Simulation summary

FePd3 (space group I4/mmm, tetragonal); r2SCAN; enthalpy of formation -0.15 eV per atom [measured: FePd3 (Pm-3m): formation enthalpy -63.99 kJ/mol (high-temperature direct synthesis calorimetry)]
MgIr (space group Pm-3m, cubic); r²SCAN+rVV10; density ρ 12.31 g cm⁻³; E_compound − E_competing phases 98 meV atom⁻¹; E_coh 4.96 eV per atom; total DOS at the Fermi energy 0.75 per eV per atom
Mo3Sb (space group Pm-3n, cubic); r2SCAN; density ρ 10.31 g cm⁻³; E_compound − E_competing phases 107 meV atom⁻¹; E_coh 4.74 eV per atom; total DOS at the Fermi energy 0.58 per eV per atom
Ba4PdIn2O8 (space group I4/mmm, tetragonal); HSE06; computed band-gap energy 0.24 eV
CaNiSi2 (110) (space group Cmcm, orthorhombic), ISPIN = 1; PBEsol; specific surface energy 1.21 J m-2
Y2Cu5Be2Al3 (space group C2/m, monoclinic); r2SCAN; αV/3 at 300 K (r2SCAN, full QHA) 13.1 10⁻⁶/K; degree of cancellation of the positive thermal expansivity contribution by negative-γ phonon modes at T = 300 K (r2SCAN meta-GGA) 0.00 %
Ni7Pt (111) (space group Fm-3m, cubic); r2SCAN; molecular N2 adsorption energy (DFT, r2SCAN) -0.51 eV
GaSn3I5Cl4 (space group P-3); r2SCAN; V/N 39.1 Å³/atom
LaYSe3 (011) (space group Cmcm, orthorhombic); r²SCAN+rVV10; ionization potential 5.96 eV
CsCl-type magnesium oxide; r²SCAN0; V/N 8.8 Å³/atom [measured: MgO (Fm-3m): volume 9.34 Å³/atom (diffraction)]
Sr2MgTeO6 (space group I4/m); HSE06; computed smallest direct gap 4.58 eV
NiIrGa3 (space group P3m1, trigonal); r2SCAN; incompressibility 156 GPa
LiTaO2 (space group R-3m); r²SCAN, with faces that a learned potential relaxed and DFT didn't; energy of formation of a 5 nm nanocrystal based on surface slabs optimised with an ML potential instead of DFT -2.415 eV per atom
SrSb(HTeO6)(OH)F (space group P21/c); r2SCAN; incompressibility 57 GPa
Sc2Zr3N5 (space group I4/mmm, tetragonal), slab: large; RPBE; Ead of H using RPBE 0.01 eV
SrLaGa3O7 (221) (space group Cmm2, orthorhombic); learned potential, on a structure that it relaxed and DFT didn't; hydrogen adsorption energy predicted by a machine-learning interatomic potential on a structure optimised by the potential rather than by DFT -0.69 eV
Hf2Ta2C3N (space group P4/mmm), (100) surface; r2SCAN; specific surface energy 1.67 J m-2
CaPdGe3 (space group Pm-3n), (211) surface; PBEsol; specific surface energy 0.79 J m-2
Mg2ZnBeTe4 (space group I-4, tetragonal); HSE06 with spin-orbit coupling where it matters, at 300 K; valence-band DOS effective mass md* from HSE06 0.94 mₑ
LuOs2B2 (space group Fddd); r2SCAN; enthalpy of formation -0.50 eV per atom
Y3Ni (space group C2/m, monoclinic); r2SCAN; ΔE for the lowest-energy site swap of two unlike atoms 3.57 eV
V4Pd2C3 (space group R-3m, rhombohedral); r2SCAN; V/N 10.9 Å³/atom
VO2(M1) (space group P21/c), no spin; r2SCAN; V/N 9.7 Å³/atom [measured: VO2 (P21/c): volume 9.84 Å³/atom (diffraction)]
Li4ZnTeO6 (space group C2/c), (132) surface; r2SCAN; specific surface energy 1.01 J m-2
MnFe4Ga (space group P-1, triclinic); r2SCAN; ΔE for the lowest-energy site swap of two unlike atoms -0.02 eV
Zr2Te7 (space group P-31m); r²SCAN+rVV10; V/N 32.6 Å³/atom
HfAl4C4 (space group P63mc), temperature: 300, doping: 20; r²SCAN with spin-orbit coupling; electron conductivity effective mass m*c (n = 10²⁰ cm⁻³, T = 300 K) 0.44 mₑ; n-type PF_max (300 K, τ = 10 fs) 26.2 μW/(cm K²); (S²σ)_max for electron doping along the highest-PF axis (CRTA, τ = 10 fs, T = 300 K) 39.3 μW/(cm K²); inertial (conductivity) effective mass at 300 K with 10²⁰ holes/cm³ 2.03 mₑ; maximum p-type power factor at 300 K (τ = 10 fs) 10.8 μW/(cm K²); maximum p-type power factor along the best axis at 300 K (τ = 10 fs) 13.7 μW/(cm K²)
Rb2Mg7Mo12O32 (space group R-3m, rhombohedral); r2SCAN; incompressibility 135 GPa
potassium lanthanum fluoride (space group Pnma, orthorhombic); r2SCAN; net magnetization 0.00 Bohr magnetons per atom
CsOs2As2 (space group I4/mmm, tetragonal); r2SCAN; γ (most stable face and termination) 0.33 J m-2; electron work function for the energetically most favorable surface orientation and termination 0.91 eV
PdBi3 (space group P-3m1, trigonal); r2SCAN; rigidity modulus 17 GPa; Young's modulus E 48 GPa
GdAg12Cd12Ga11Te36 (space group Cm, monoclinic); r²SCAN+rVV10 (remark: the magnetic order is undecided); net magnetization 0.10 Bohr magnetons per atom